Computed values

Compound, Symmetry, lab value, Method, Remark, Result
ZrGeO4, "I41/a, tetragonal", -, the RPA on formation and cohesion (on r2SCAN's orbitals), from hcp Zr, formation energy by the RPA -2.82 eV per atom
Sc2Ti2O7, "C2/m, monoclinic", -, the RPA on formation and cohesion (on r2SCAN's orbitals), from hcp Ti, formation energy by the RPA -3.48 eV per atom
LaAgNb2O7, "P4/mmm, tetragonal", -, the RPA on formation and cohesion (on r2SCAN's orbitals), -, formation energy by the RPA -2.65 eV per atom
Ti3TeS5, "P3m1, trigonal", -, the RPA on formation and cohesion (on r2SCAN's orbitals), from hcp Ti, formation energy by the RPA -1.29 eV per atom
CaNiIn2, Cmcm, -, the RPA on formation and cohesion (on r2SCAN's orbitals), from fcc In, formation energy by the RPA -0.37 eV per atom
CuNbO3, "C2/m, monoclinic", -, the RPA on formation and cohesion (on r2SCAN's orbitals), -, formation energy by the RPA -2.06 eV per atom; cohesive energy by the RPA 5.58 eV per atom
K2PtCl6-type K2SiH6, -, -, the RPA on formation and cohesion (on r2SCAN's orbitals), -, formation energy by the RPA -0.23 eV per atom
Al2SiTe, "I-42d, tetragonal", -, the RPA on formation and cohesion (on r2SCAN's orbitals), -, formation energy by the RPA -0.28 eV per atom; cohesive energy by the RPA 3.56 eV per atom
CaAl2O4, "P21/m, monoclinic", CaAl2O4 (orthorhombic): formation enthalpy = -2326 kJ/mol, the RPA on formation and cohesion (on r2SCAN's orbitals), -, formation energy by the RPA -3.40 eV per atom; cohesive energy by the RPA 5.95 eV per atom
Zn3V2O8, "Cmce, orthorhombic", -, the RPA on formation and cohesion (on r2SCAN's orbitals), -, formation energy by the RPA -2.064 eV per atom
TiFeCoGe, "F-43m, cubic", -, the RPA on formation and cohesion (on r2SCAN's orbitals), from hcp Ti and ferromagnetic hcp Co, formation energy by the RPA -0.346 eV per atom
SrPdSn3, "I4mm, tetragonal", -, the RPA on formation and cohesion (on r2SCAN's orbitals), from white Sn, formation energy by the RPA -0.632 eV per atom
InAl2P3, "Cc, monoclinic", -, the RPA on formation and cohesion (on r2SCAN's orbitals), from fcc In, formation energy by the RPA -0.64 eV per atom
YCu4In, "F-43m, cubic", -, the RPA on formation and cohesion (on r2SCAN's orbitals), from fcc In, formation energy by the RPA -0.322 eV per atom
Ni3InN, Pm-3m, -, the RPA on formation and cohesion (on r2SCAN's orbitals), from fcc In, formation energy by the RPA -0.097 eV per atom
Ti2N, "P-31m, trigonal", Ti2N (P42/mnm): formation enthalpy = -397.4 kJ/mol (handbook value quoted as experimental), the RPA on formation and cohesion (on r2SCAN's orbitals), from hcp Ti, formation energy by the RPA -1.25 eV per atom
L21 MgNi2Sn, -, -, the RPA on formation and cohesion (on r2SCAN's orbitals), from white Sn, formation energy by the RPA -0.31 eV per atom
rock-salt TaC, Fm-3m, "formation enthalpy = -146.5 kJ/mol (298 K), cohesive energy = 8.49 eV per atom (NaCl type)", the RPA on formation and cohesion (on r2SCAN's orbitals), -, formation energy by the RPA -0.73 eV per atom; cohesive energy by the RPA 8.31 eV per atom
Ca3N2, R-3c, Ca3N2 (Ia-3): formation enthalpy = -108.2 kcal/mol (298 K), the RPA on formation and cohesion (on r2SCAN's orbitals), -, formation energy by the RPA -0.82 eV per atom; cohesive energy by the RPA 3.66 eV per atom
Fe3CoGa, "Cm, monoclinic", -, the RPA on formation and cohesion (on r2SCAN's orbitals), from ferromagnetic hcp Co, formation energy by the RPA -0.105 eV per atom
YFeCo, "Imma, orthorhombic", -, the RPA on formation and cohesion (on r2SCAN's orbitals), from ferromagnetic hcp Co, formation energy by the RPA -0.131 eV per atom
CuBSeS, "Cc, monoclinic", -, the RPA on formation and cohesion (on r2SCAN's orbitals), -, formation energy by the RPA -0.38 eV per atom; cohesive energy by the RPA 3.86 eV per atom
NbGaGe, "Fdd2, orthorhombic", -, the RPA on formation and cohesion (on r2SCAN's orbitals), -, formation energy by the RPA -0.37 eV per atom; cohesive energy by the RPA 4.88 eV per atom
La3Te4, "I-43d, cubic", -, the RPA on formation and cohesion (on r2SCAN's orbitals), -, formation energy by the RPA -1.71 eV per atom